Simulation summary

According to r²SCAN, cubic K2SiF6 in Fm-3m, No. 225 has a volume of 14.4 Å³ per atom. Measurements on it find a volume of 14.95 Å³/atom (298 K, diffraction).

According to r²SCAN, Zr2Ni12P7 in P-6, No. 174 has a volume of 11.8 Å³ per atom. In experiments on it, the volume is 11.93 Å³/atom (diffraction).

At the r²SCAN level, LiMgCuAl in Cm, No. 8 shows a shear modulus of 38 GPa and a Young's modulus of 95 GPa.

According to r²SCAN, the (10-14) face of Hf2W3Ru in R-3m, No. 166 has a surface energy of 3.07 J/m².

According to r2SCAN+rVV10, ordered Cs1.5Na0.5Cd2Te3 in C2, No. 5 has an energy of formation of -0.90 eV per atom.

According to r2SCANh, Li3Nb2VO6 in Cmcm, No. 63 has an energy of formation of -2.61 eV per atom.

According to r2SCAN0, calcite-type GaBO3 in R-3c, No. 167 has a calculated least direct gap of 7.82 eV, a density of 5.09 g/cm³ and an energy above competing phases of -33 meV/atom.

At the RPBE level, the (001) face of Mg2Ti3Pd17Au6 in P4/mmm, No. 123 shows an adsorption energy of H by RPBE of 0.07 eV, an adsorption energy of OH by RPBE of -0.16 eV and an adsorption energy of H less that of OH by RPBE of 0.23 eV.

According to r2SCAN+rVV10, Cu2NS4 in C2/m, No. 12 has an energy of formation of -0.13 eV per atom.

According to PBE0, SrPtGe2Si2O10 in P-42_1c, No. 114 has a calculated least direct gap of 4.76 eV, a density of 4.61 g/cm³ and an energy above competing phases of 20 meV/atom.

According to r2SCAN+rVV10, Sr6O5 in P-1, No. 2 has a density of 4.74 g/cm³, an energy above competing phases of 79 meV/atom, a cohesive energy of 5.04 eV/atom and a states at Fermi level of 0.08 per eV per atom.

According to r²SCAN, MoSb2Te in P-1, No. 2 has a bulk modulus of 48 GPa.

At the r2SCAN+rVV10 level, LiBaMg2MnO4(PO4)2 in P-3 shows a bulk modulus of 56 GPa.

At the r2SCAN+rVV10 level, BiSbSe2S2 in Cmc2_1, No. 36 shows a net moment of 0.00 μB per atom.

At the HSEsol level, Ba23ZnSb8(BO3)8 in P3m1, No. 156 shows a calculated band gap with spin-orbit coupling of 1.49 eV, a density of 5.06 g/cm³ and an energy above competing phases of 21 meV/atom.

At the r²SCAN level, Nd2YTaN4 in C2/c, No. 15 shows an energy of formation of -1.59 eV per atom.